Simulation summary

Formula & Space group & System & Method & Remark & Result & measured \\
\hline
ScCu$_{2}$GaO$_{4}$ & #164 & - & MACE-MPA-0 (machine-learned potential) & - & lowest q = 0 optical phonon frequency ν$_{opt}$ (minus sign if imaginary) 51.14 cm^-1 & - \\
In$_{3}$GaSe$_{3}$S & #156 & at p = 8 GPa & r²SCAN+rVV10 & without LO-TO splitting & maximum zone-center phonon frequency (no LO-TO splitting) 318 cm^-1 & - \\
SnWO$_{5}$ & #8 & at p = 2.5 GPa & PBE0@PBE & - & theoretical direct gap E$_{g}$,dir 4.830 eV & - \\
pyrite-type osmium disulfide & #205 & - & DFT-PBE & - & bulk elastic modulus 195 GPa & - \\
Y$_{2}$AlBN$_{4}$ & #156 & at p = 8 GPa & DFT-PBEsol & - & average volume per atom 12 A^3/atom & - \\
InAlPSb & #25 & under uniaxial strain of +2.4% in the [001] direction, other dimensions fixed & PET-OMat-S (machine-learned potential) & - & lowest q = 0 optical phonon frequency ν$_{opt}$ (minus sign if imaginary) 67.26 cm^-1 & - \\
Zr$_{2}$TaNbN$_{4}$ & #25 & - & DFT-PBEsol & - & average volume per atom 11 A^3/atom & - \\
LaCuZn & Imm2 & on the lattice of CeCuZn & DFT-PBE & - & N(E) within ~0.2 eV of E$_{F}$ 0.610 states/eV per atom & - \\
WSSe & - & freestanding sheet, isotropic in-plane strain of +1% & DFT-PBEsol & doubtful & ionization energy 5.9 eV & - \\
cubic perovskite barium titanate & - & shear strain of +2.25% between the [110] and [001] directions & rigid-ion Morse (force field) & - & lowest q = 0 optical phonon frequency ν$_{opt}$ (minus sign if imaginary) 185.1 cm^-1 & - \\
boron phosphide & - & freestanding sheet & WC & - & mean 2D Young's modulus 128.7 N/m & - \\
moissanite-6H (silicon carbide) & - & (11$\bar{2}$0) plane strained biaxially by -1.2% & GFN1-xTB (tight binding) & - & reciprocal of the direction-averaged inverse hole effective mass 0.863 m_e & SiC (6H, P63mc): hole mass 1 m_e (p-type, Hall measurements) \\
HfRuSi & #216 & constrained to the HfCoSi lattice & MACE-MPA-0 (machine-learned potential) & without LO-TO splitting & maximum zone-center phonon frequency (no LO-TO splitting) 325 cm^-1 & - \\
TiCo & #221 & - & MEAM (force field) & not the ground state & average volume per atom 12 A^3/atom & - \\
CdSn$_{3}$O$_{4}$ & - & freestanding sheet & DFT-PBEsol & - & reciprocal of the direction-averaged inverse hole effective mass 3.804 m_e & - \\
ZnO & P4/nmm & - & rev-vdW-DF2 & doubtful & N(E) within ~0.2 eV of E$_{F}$ 0.054 states/eV per atom & - \\
Ge$_{4}$S$_{7}$Se & #160 & - & DFT-PBEsol & - & average volume per atom 20 A^3/atom & - \\
B20 NiSi & P213 & +3% uniaxial strain along [110] & DFT (r2SCAN) & - & N(E) within ~0.2 eV of E$_{F}$ 0.292 states/eV per atom & - \\
Hf$_{3}$ZrSe$_{5}$Te$_{3}$ & #6 & - & PBE+D3(BJ) & - & theoretical energy gap 0.0 eV & - \\
Mg$_{3}$SSe$_{2}$ & #119 & - & AM05 & doubtful & reciprocal of the direction-averaged inverse hole effective mass 0.609 m_e & - \\
Sc$_{3}$AlN$_{4}$ & #65 & (001) plane strained biaxially by +1.6% & PET-OMAD-S (machine-learned potential) & - & lowest q = 0 optical phonon frequency ν$_{opt}$ (minus sign if imaginary) 136.8 cm^-1 & - \\
Hf2N2S & P-3m1 & - & DFT-PBEsol & - & reciprocal of the direction-averaged inverse hole effective mass 0.398 m_e; G$_{Hill}$ 88.40 GPa; polycrystalline Young's modulus (Hill) 228.1 GPa; elastic stiffness constant C$_{11}$ 311.3 GPa; elastic stiffness constant C$_{12}$ 161.8 GPa & - \\
Sr2Zr2Se3Te3 & Amm2 & - & rev-vdW-DF2 & - & N(E) within ~0.2 eV of E$_{F}$ 0.211 states/eV per atom & - \\
Zn$_{2}$NiO$_{3}$ & #164 & (0001) plane strained biaxially by -3% & r²SCAN+rVV10 & - & average volume per atom 9 A^3/atom & - \\
α-LiFeO2-type lithium indium oxide & - & biaxially strained by +3% in the (001) plane, cell otherwise fixed & DFT-PBEsol & - & low-frequency dielectric constant 33 & - \\
InAl$_{2}$P$_{3}$ & #25 & (010) plane strained biaxially by -1.2% & DFT-PBE & - & lowest q = 0 optical phonon frequency ν$_{opt}$ (minus sign if imaginary) 55.64 cm^-1; average high-frequency dielectric constant 8.936; isotropically averaged refractive index n(λ → ∞) 2.989 & - \\
scandium tantalate & #2 & +1% uniaxial strain parallel to [100] & HSEsol & - & theoretical energy gap 4.9 eV & - \\
Ag$_{3}$Cu$_{2}$NiSn$_{2}$ & #25 & (001) plane strained biaxially by -0.75% & DFT (LDA) & - & theoretical energy gap 0.0 eV & - \\
titanium nitride & #194 & constrained to the MoN lattice & DFT-PBE & - & theoretical energy gap 0.0 eV & unstrained TiN (rock-salt (B1), Fm-3m): band gap 0 eV (a metal, no gap) \\
bcc scandium & - & - & DFT (r2SCAN) & - & N(E) within ~0.4 eV of E$_{F}$ 1.988 states/eV per atom; G$_{Hill}$ 13.84 GPa; polycrystalline Young's modulus (Hill) 38.30 GPa; total energy relative to the hexagonal close-packed (A3) phase 77.73 meV atom⁻¹; Poisson's ratio (Hill) 0.384 & Sc (P63/mmc): Young's modulus 75.5 GPa (296 K, low reliability), Poisson's ratio 0.279 (polycrystal, 295 K); Sc (α, close-packed hexagonal, P63/mmc): shear modulus 29.1 GPa (300 K) \\
TiVCo2Si2 & Pmn21 & - & DFT-PBE & - & N(E) within ~0.4 eV of E$_{F}$ 0.807 states/eV per atom & - \\
PbBi$_{5}$ & #189 & - & DFT (r2SCAN) & - & average volume per atom 31 A^3/atom & - \\